Computed values

| formula | space group | case | functional | result | lab value |
|---|---|---|---|---|---|
| HgNiF₃ | Pm3̄m | spins antiparallel between neighbouring (110) planes | BLYP+U | mean density of states in a window of roughly ±0.4 eV centred on EF 0.345 states/eV per atom; largest atomic spin magnetic moment 1.862 μB | - |
| Sn₃PO₄F₃ | R3 | - | vdW-DF-cx | calculated band-gap energy 3.47 eV | optical gap = 4.31 eV (at room temperature, by diffuse reflectance, on a powder) |